PBEsol predicts that Cd3ZnTe2Se2 (P1) has a volume of 29.4 Å³/atom. Measurements on Cu3N (Pm-3m) find a volume of 13.87 Å³/atom (diffraction). PBEsol+U predicts that cubic Cu3N has a volume of 13.8 Å³/atom.